Calculated properties

Calculations on Te substituting for I in CsH2SI in P21/m (1 in 6) with HSE06 yield a calculated widest gap in the density of states around EF of 2.299 eV, a calculated energy gap between occupied and unoccupied states of 1.243 eV, a net spin magnetic moment per cell of 1 μB and a largest atomic spin magnetic moment of 0.573 μB.
With HISS, we obtain for Ba3Sb2O in #55 a calculated widest gap in the density of states around EF of 1.197 eV and a calculated energy gap between occupied and unoccupied states of 1.197 eV.
With DD-r²SCANH, we obtain for P_O (site 2 of 3) in SrSnO3 in #11 (sublattice concentration 1/18) a calculated widest gap in the density of states around EF of 3.189 eV, a calculated energy gap between occupied and unoccupied states of 3.189 eV, a net spin magnetic moment per cell of 1 μB and a largest atomic spin magnetic moment of 0.528 μB. In experiments on undoped SrSnO3 (Pnma), the band gap is 3.9 eV (powder, 295 K, UV-Vis-NIR reflectance).
With HSE06, we obtain for a neutral O interstitial in CdZnS2 in Pmm2 (24-atom cell) a calculated widest gap in the density of states around EF of 2.253 eV and a calculated energy gap between occupied and unoccupied states of 2.253 eV.